| formula | space group | case | method | remark | result | measured |
|---|---|---|---|---|---|---|
| Ge₂Si₄C | Cm | - | GFN1-xTB (tight binding) | - | DOS within ~0.4 eV of E_F 0.095 states/eV per atom | - |
| ordered AlP₀.₅As₀.₂₅Sb₀.₂₅ | R3m | (11-20) slab, 8.1 Å slab | DFT (r2SCAN) | - | E_vac − E_VBM 5.39 eV | - |
| ordered Mg₀.₅Hg₀.₅Se₀.₅Te₀.₅ | R3m | (11-20) slab, 6.7 Å slab | DFT-PBEsol | - | calculated electronic band gap 1.41 eV | - |
| Heusler-type Mn₃Si | - | - | DFT-PBEsol | doubtful | a 5.582 Å; calculated density 7.368 g/cm³; mean NN distance 2.417 Å; minimum interatomic distance 2.417 Å | a = 5.72 Å (D0_3), density 6.71 g/cm³ (low temperature form, pycnometry) |
| cubic GeTe | - | - | DFT-PBEsol | - | a 5.902 Å; calculated density 6.471 g/cm³; mean NN distance 2.951 Å; minimum interatomic distance 2.951 Å | a = 6.02 Å (cubic), density 6.14 g/cm³ (halite) |
| GaAl₅Sb₆ | Pm | neutral Ga-on-Sb antisite (site 3 of 6), vs. pure elements, 24 atoms/cell | PBE+D3 | doubtful: it includes the strain energy of another functional's geometry | ΔE_f 1.69 eV | - |
| La₄N₃H₂F | P2/m | - | DFT-PBEsol | - | V/N 16.7 A^3/atom | - |
| SiO₂ | P1 | Ag incorporated on the Si sublattice (site 2 of 4), 1 out of 8 | DFT-PBE | - | calculated largest E_g near the Fermi energy 3.456 eV; calculated E_gap (HOMO-LUMO) 0.131 eV | SiO2 (P3221): optical gap 8.5 eV (the onset of absorption, not the exciton's peak, at 80 K, by optical absorption, on a single crystal) |
| ordered GaTe₀.₅S₀.₅ | Pmn2₁ | - | DFT-PBE | - | V/N 28.7 A^3/atom | - |
| SnO₂ | Cmmm | Ga incorporated on the Sn sublattice (site 2 of 2), -2.4% biaxial strain in the (110) plane, 1/8 doping | DFT (r2SCAN) | doubtful | total spin magnetic moment of the cell 0.185 μ_B; maximum local spin moment 0.063 μ_B | - |
| ordered Ba₀.₅Sr₀.₅Al₄ | C2/m | - | PBE+D3(BJ) | doubtful: it includes the strain energy of another functional's geometry | formation energy -0.21 eV/atom | - |
| ordered Si₀.₅Ge₀.₂₅Sn₀.₂₅ | R3m | (11-20) slab, film thickness: 4.1 Å, termination: H | DFT (LDA) | - | E_vac − E_VBM 5.10 eV | - |
| bcc Fe | Im-3m | (111) slab, 5.6 Å slab | DFT (LDA) | - | work function φ 4.39 eV | work function 4.81 eV ((111) face) |
| Mn2P2As3Br3 | P31m | - | DFT-PBE | - | DOS within ~0.4 eV of E_F 0.233 states/eV per atom; spin polarization near E_F 24.55 %; maximum local spin moment 3.911 μ_B | - |
| ScBiFe₂O₆ | R3 | Ni incorporated on the Fe sublattice (3-fold site), 1 out of 8 | DFT-PBE | doubtful: the moment doesn't fit the electron count, so bands are partly filled on this k-mesh | total spin magnetic moment of the cell 2.148 μ_B; maximum local spin moment 3.710 μ_B | - |
| 2H epsilon-GaSe | - | atomically thin sheet, number of layers: 2 | r²SCAN+D3(BJ) | - | electron affinity χ 3.73 eV | GaSe (phase not stated): electron affinity 3.35 eV |
| ordered Sn₀.₅Ge₀.₅Se | Pmc2₁ | - | rev-vdW-DF2 | - | formation energy -0.36 eV/atom | - |
| NbW₃S₈ | Pmm2 | Br incorporated on the S sublattice (site 3 of 4), 1 out of 16 | DFT (LDA) | doubtful: it includes the strain energy of another functional's geometry | substitution energy -0.19 eV | - |
| MnNiP | P-62m | - | DFT-PBEsol | - | DOS within ~0.4 eV of E_F 0.646 states/eV per atom; spin polarization near E_F -47.33 %; maximum local spin moment 2.151 μ_B | - |
| LaGaTe₃ | P3m1 | atomically thin sheet, 1L nanosheet | PET-MAD-S 1.6+D3(BJ) (machine-learned potential) | - | cleaving energy 0.37 J m-2 | - |
| TiSi | Cmmm | (010) slab, 6.2 Å slab | DFT-PBEsol | - | DOS within ~0.2 eV of E_F 0.738 states/eV per atom | - |
| rock-salt PbSe | Fm-3m | (001) slab, 12.2 Å slab | DFT-PBEsol | - | electron affinity χ 3.63 eV | PbSe (Fm-3m): electron affinity 4.2 eV |
| delafossite PdCoO₂ | - | (11-20) slab, 5.7 Å slab | DFT-PBEsol | - | work function φ 4.77 eV | PdCoO2 (R-3m): work function 7.8 eV (single crystal, (0001) face, scanning tunnelling microscopy) |
| ordered Ta₀.₅Nb₁.₅Mo | P-3m1 | (11-20) slab, 4.6 Å slab | DFT-PBEsol | - | DOS within ~0.2 eV of E_F 1.312 states/eV per atom | - |
| TaWO₄ | Cmmm | - | DFT (LDA) | doubtful: it includes the strain energy of another functional's geometry | formation energy -2.63 eV/atom | - |
| D022 TiAl₃ | I4/mmm | (100) slab, 5.7 Å slab | DFT (LDA) | - | DOS within ~0.2 eV of E_F 0.845 states/eV per atom | - |
| ScAlSe₃ | P3m1 | atomically thin sheet, 1L nanosheet | MACE-MPA-0+D3(BJ) (machine-learned potential) | - | formation energy -1.19 eV/atom | - |
| anatase HfO₂ | I4₁/amd | neutral O-site vacancy, in the oxygen-rich limit, using a cell of 30 atoms | DFT-PBE | - | ΔE_f 6.66 eV | - |
| Cd₂MgS₃ | P3m1 | - | SevenNet-0 (machine-learned potential) | - | formation energy -0.89 eV/atom | - |
| RbNbSe₃ | Pm | neutral Rb-site vacancy, 30-atom supercell | DFT-PBEsol | - | mean radial displacement of the defect's first coordination shell (positive outward) -0.021 Å; maximum atomic displacement in the host lattice 0.081 Å | - |
| Ti2VCN2 | P3m1 | (11-20) surface, 8.9 Å film | DFT (LDA) | - | DOS within ~0.2 eV of E_F 0.414 states/eV per atom | - |
| FePd | P63/mmc | (10-10) surface, 9.3 Å film | DFT-PBEsol | - | work function φ 4.90 eV | - |